DFT results

Q: What does LDA give for Ba1 Ni1 Pb3 [No. 107]?
A: The density of states N(E) averaged over approximately EF ± 0.2 eV is 0.376 states/eV per atom.

Task: estimate the HSE06+D3 result for WMo2Se4Te2 [P3m1].
Answer: conduction-band effective mass 0.59 mₑ

Q: What does r2SCAN give for Mg3 N4 Si1 Sr1 [No. 8]?
A: The ⟨d⟩ from the Si site to its 4 NNs is 1.820 angstrom.

Task: estimate the PBEsol result for HfCo4Ge6 [I-42m] (+0.5% uniaxial strain along [110]).
Answer: calculated band gap 0.00 eV

Task: estimate the PET-OMAD-S (machine-learned potential) result for Cd2 Mg4 S3 Se3 [No. 1].
Answer: formation enthalpy -1.08 eV/atom

Q: What does r2SCAN give for Ru1 Ta2 [No. 12] (uniaxial [100] strain of +1.2%)?
A: The cell parameter a is 10.36 angstrom, the length of lattice vector b is 3.158 angstrom, the unit-cell edge length c is 6.514 angstrom, the density ρ is 15.43 g/cm3, the avg. NN distance rNN is 2.682 angstrom and the distance from ruthenium to the closest atom in its first coordination shell is 2.673 angstrom.

Q: What does PBEsol give for Ca2 Cl1 N2 [No. 15]?
A: The formation enthalpy is -1.33 eV/atom.

Task: estimate the TASK result for Ba2 Bi1 O6 Sb1 [No. 8].
Answer: calculated band gap 1.11 eV

Task: estimate the r2SCAN result for 2H-ZnS.
Answer: minimum optical phonon frequency ω_min at the Γ point (imaginary modes negative) 71.76 cm^-1

Task: estimate the PET-OMAD-S+D3(BJ) (machine-learned potential) result for C38H22 [No. 14] (under an applied pressure of 2 GPa).
Answer: average volume per atom 8.8 A^3/atom
In the lab, C38H22 (P21/c) at ambient pressure shows a volume of 10.64 Å³/atom (173 K, diffraction).

Task: estimate the PBEsol result for Cl5 Li1 Sn2 [No. 1] (under biaxial strain of +2% in the (001) plane).
Answer: average volume per atom 27.5 A^3/atom

Q: What does PET-OMat-S (machine-learned potential) give for Hg4 S2 Se4 Sn1 Zn1 [No. 8]?
A: The average volume per atom is 29.0 A^3/atom.

Task: estimate the PBEsol result for Fe1 Hf2 N1 [No. 166].
Answer: net magnetization 0.18 Bohr magnetons per atom

Task: estimate the r2SCAN result for Ir1 Ni3 Y4 [No. 139].
Answer: density ρ 7.763 g/cm3, avg. NN distance rNN 2.920 angstrom, cell parameter a 4.779 angstrom, unit-cell edge length c 27.12 angstrom and ⟨d⟩ from the Ir site to its 8 NNs 2.936 angstrom

Q: What does AM05 give for Ag1 K1 O2 [No. 47] (under biaxial strain of -1% in the (001) plane)?
A: The average volume per atom is 16.1 A^3/atom.

Q: What does PBEsol give for InHOSe [P21/m]?
A: The θD from elastic constants is 212.6 K.

Task: estimate the PET-MAD-S 1.6 (machine-learned potential) result for RuGa [Immm].
Answer: isotropic shear modulus μ (Hill approximation) 68.55 GPa, Young's modulus E in the Hill approximation 182.8 GPa, polycrystalline Poisson's ratio ν (Hill average) 0.333, polycrystalline longitudinal elastic wave velocity vl 5.250 km/s, aggregate shear-wave velocity VS 2.626 km/s and θD from elastic constants 361.6 K

Task: estimate the RPA@r2SCAN result for Pt1 Te2 [No. 164].
Answer: formation enthalpy -0.41 eV/atom
Experimentally, Pt1 Te2 (P-3m1) has a formation enthalpy of -81 kJ/mol, or -0.28 eV/atom (powder, 298.15 K, calorimetry).

Task: estimate the HSE12 result for Ca2 Ga1 Na1 O4 [No. 121].
Answer: calculated smallest valence-to-conduction band gap at the same k-point 5.326 eV

Q: What does EAM (force field) give for Fe5 Ni6 Pt1 [No. 65] (remark: without LO-TO splitting)?
A: The highest optical phonon frequency at Γ is 301 cm^-1.

Task: estimate the r2SCAN result for O2 Sc1 [No. 141].
Answer: density ρ 3.067 g/cm3, avg. NN distance rNN 2.060 angstrom, cell parameter a 4.045 angstrom, unit-cell edge length c 10.19 angstrom and shortest interatomic distance involving Sc 2.060 angstrom

Q: What does HSE06 give for Ge1 Ni3 Ru3 Si5 [No. 99]?
A: The density of states N(E) averaged over approximately EF ± 0.4 eV is 0.287 states/eV per atom.

Task: estimate the r2SCAN result for Ca2 Ge3 Mg1 Pt4 [No. 115] (under biaxial strain of -2% in the (110) plane).
Answer: average volume per atom 18.9 A^3/atom

Q: What does HISS give for Ga1 O1 Sc3 [No. 221]?
A: The density of states N(E) averaged over approximately EF ± 0.2 eV is 0.506 states/eV per atom.